1. w-boron nitride (P6$_3$mc): DFT (PBEsol) compression modulus 385 GPa; vs measured: bulk modulus = 390 GPa (wurtzite, angle-dispersive XRD)
2. C15 SrIr$_2$: DFT (PBEsol) compression modulus 168 GPa; vs measured: bulk modulus = 148.7 GPa (cubic Laves phase C15 (MgCu2 type))
3. GaAl$_2$N$_2$As (I$\bar{4}$m2): PET-OMAD-S (machine-learned potential) compression modulus 129 GPa
4. Cu3Au-type ZnPt$_3$: PET-OMAD-S (machine-learned potential) compression modulus 214 GPa
5. MgPd (Pm$\bar{3}$m), at the lattice parameters of MgAu: DFT (PBEsol) compression modulus 61 GPa
6. NbV$_3$Fe$_4$Sb$_4$ (P$\bar{4}$3m): DFT (PBEsol) compression modulus 179 GPa
7. KTaO3 (Pm-3m): PET-MAD-S 1.6 (machine-learned potential) compression modulus 182 GPa; vs measured: bulk modulus = 235 GPa (cubic perovskite, adiabatic)
8. LaPb$_3$ (Pm$\bar{3}$m), under an applied pressure of 4 GPa: DFT (PBEsol) compression modulus 73 GPa
9. W$_4$Ti (R$\bar{3}$m): PET-OMAD-S (machine-learned potential) compression modulus 250 GPa
10. ZnSiN2 (R3m), -3% biaxial strain in the (0001) plane: DFT (PBEsol) compression modulus 220 GPa
11. AlBN2 (R3m), -0.8% biaxial strain in the (0001) plane: DFT (PBEsol) compression modulus 266 GPa
12. TiAlN$_2$ (P$\bar{4}$m2): DFT (PBE) compression modulus 190 GPa
13. NiAs-type nickel(II) sulfide: DFT (PBEsol) compression modulus 160 GPa; vs measured: bulk modulus = 156 GPa (NiAs type, isothermal, powder XRD)
14. hcp lutetium: DFT (PBEsol) compression modulus 51 GPa; vs measured: bulk modulus = 47.6 GPa (hcp)
15. TiTaRhAl (P4mm): r2SCAN meta-GGA compression modulus 169 GPa
16. ordered Hf$_{0.5}$Zr$_{0.25}$Ti$_{0.25}$N (I$\bar{4}$m2): SevenNet-l3i5 (machine-learned potential) compression modulus 261 GPa